Crystal, Space group, Case, Functional, Remark, Magnetic moment [μB per atom], lab value
Heusler FeCo2Ga, -, ε_biax = +1.6% in the (001) plane, DFT (PBEsol), -, 1.25, unstrained FeCo2Ga (Fm-3m): saturation moment per atom 1.292 μB
TaCo2In, "Fm-3m, #225", at the lattice parameters of TaRu2In, HSE12s, -, 0.73, -
YNi3Au2, "P6/mmm, #191", at the lattice parameters of YNi3Cu2, DFT-LDA, -, 0.00, -
Heusler FeCo2Ge, Fm-3m, -, DFT (PBEsol), -, 1.35, saturation moment per atom 1.39 μB (at 4.2 or 5 K)
Gd3ScO, Pm-3m, "+2.4% biaxial strain in the (001) plane, other dimensions held", r2SCAN meta-GGA, not the ground state, 4.96, -
Ba2CuNiO4, "C2/m, #12", -, LDA+U, -, 0.12, -
Ti4MoCu3, "P4/mmm, #123", -, DFT-LDA, -, 0.15, -
SrRuTeO6, P312, at 10 GPa, r2SCAN+D3(BJ), -, 0.22, -
Ag2CoBr4, "I-42m, #121", -, BEEF-vdW, -, 0.43, -
CdMn2SnO6, "R3, #146", -, PBEsol+SOC, -, 0.80, -
ScMnNiRh, Pmmm, -, DFT (PBEsol), -, 1.10, -
CoFBr, "P2_1/m, #11", at the lattice parameters of CoFCl, rVV10, -, 1.00, -
Sr2FeCuO6, "R-3, #148", -, r2SCAN meta-GGA, -, 0.50, -
Lu5Co4Cu, "P4/mmm, #123", -, HSE06 hybrid DFT, -, 0.29, -
Hf2MnVPt4, "Cmmm, #65", at the lattice parameters of Mo2MnVPt4, AM05, -, 0.34, -
SrIrFeB2, "I-4m2, #119", -, AM05, -, 0.10, -
Fe4Al3, "I4/mmm, #139", "under uniaxial strain of +4.5% in the [001] direction, other dimensions fixed", r2SCAN meta-GGA, -, 1.37, -
SrPdNi4, "P-6m2, #187", -, PBEsol+SOC, -, 0.35, -
L12 TiCo3, Pm-3m, "-3.6% biaxial strain in the (111) plane, other dimensions held", r2SCAN meta-GGA, doubtful, 0.68, -
CaEu2La3Zn3In3, "Imm2, #44", -, HSE12s, -, 1.20, -
PtNi2Al, "I-4m2, #119", -, PBEsol+SOC, -, 0.06, -
BaIrH6, "R-3m, #166", -, DFT (PBEsol), -, 0.11, -
MoO2, "Fm-3m, #225", -, SOGGA, -, 0.67, -
MnAu2Ga, "Fm-3m, #225", "under uniaxial strain of +2.4% in the [110] direction, other dimensions fixed", WC, -, 1.00, -